Simulation summary

Q: What does WC give for Ba2 Cu1 O6 W1 (I4/mmm) ((001) in-plane biaxial strain of +2%) (remark: doubtful: the run may have ended in a false, metastable or unconverged electronic or spin state)?
A: The magnetic moment is 0.00 μB per atom.

Task: estimate the r2SCAN+D3(BJ) result for S2 Se4 V2 W1 (P3m1) ([112̄0]–[11̄00] shear strain: +1.5%).
Answer: magnetic moment 0.22 μB per atom

Task: estimate the WC result for Cr2 Cu2 S6 Sb1 (C2/m) (120° spin spiral).
Answer: magnetic moment 0.00 μB per atom

Task: estimate the DFT (PBEsol) result for Co1 Ga1 S7 Y3 (P6₃).
Answer: magnetic moment 0.08 μB per atom

In experiments on Pu1 Sb1 (Fm-3m), the saturation moment per atom is 0.34 μB (single crystal, 5 K, SQUID magnetization).
Q: What does PBEsol+SOC give for Pu1 Sb1 (P4/mmm)?
A: The magnetic moment is 2.68 μB per atom.

Task: estimate the HLE17 result for O4 V1 Zr1 (P2/c) (FM spin arrangement).
Answer: magnetic moment 0.17 μB per atom

Q: What does HSE12 give for Co8 Ta1 W3 (P4̄m2)?
A: The magnetic moment is 1.61 μB per atom.

Q: What does DFT (r2SCAN) give for Hf2 N4 V1 Zr1 (Pmmm) (external pressure of 9 GPa)?
A: The magnetic moment is 0.27 μB per atom.

Task: estimate the LDA+U result for Cl5 Mn1 Sc1 (C2/c) (up-up-down-down antiferromagnetic order) (remark: doubtful: it relaxed to a cell whose proportions differ from the given one's by over 8%).
Answer: magnetic moment 0.00 μB per atom

Task: estimate the DFT (r2SCAN) result for ZrMnPt2 (I-4m2) (spins parallel).
Answer: magnetic moment 0.97 μB per atom

Task: estimate the PBEsol+SOC result for C10H14N4NiO10 (P-1) (at 6 GPa).
Answer: magnetic moment 0.05 μB per atom

Task: estimate the DFT (PBEsol) result for MgAgAs-type ErNiSb.
Answer: magnetic moment 0.95 μB per atom